Computed values

formula; symmetry; case; functional; volume [Å³/atom]; lab value
orthorhombic B6NP5; Pmm2; -1.5% biaxial strain parallel to (001); GFN1-xTB (tight binding); 11; -
orthorhombic PdCuBiSeS; Cmc21; -; DFT-PBEsol; 20; -
tetragonal CoAu2Pd; P4/mmm; -; EAM (force field); 15; -
moganite (silicon dioxide); -; +0.8% biaxial strain parallel to (010); MACE-MPA-0 (machine-learned potential); 14; unstrained SiO2 (C2/c): volume = 12.67 Å³/atom (298 K, diffraction)
orthorhombic Hf3TiCu2; Amm2; -; DFT-PBEsol; 17; -
monoclinic AgMnInTe3; Cm; parallel (FM) spin order; DFT-r2SCAN; 33; -
monoclinic Al7P6Sb; Cm; under an applied pressure of 2 GPa; DFT-r2SCAN; 21; -
TlSe-type InGaSe2; -; +1.2% biaxial strain parallel to (001); DFT-r2SCAN; 27; -
trigonal InGa3NSb3; P3m1; -; DFT-PBEsol; 26; -
monoclinic Rh5Ge; C2/m; -1.5% biaxial strain parallel to (001); DFT-r2SCAN; 14; -
orthorhombic indium(III) antimonide; Cmcm; -; PET-OMAD-S (machine-learned potential); 27; InSb (F-43m): volume = 34.12 Å³/atom (diffraction)
monoclinic Cs2PbZn2S4; C2/m; -0.8% biaxial strain parallel to (001); DFT-r2SCAN; 28; -
monoclinic Ti2Cu7; C2/m; -; MACE-MPA-0 (machine-learned potential); 13; -
tetragonal NbAu; P4/mmm; +2% biaxial strain parallel to (001); PET-OMat-S (machine-learned potential); 18; -
orthorhombic Sr3Ga2SnGe; Imm2; -; DFT-r2SCAN; 29; -
Hf4Ni3; P6/mmm; -; DFT-PBEsol; 16; -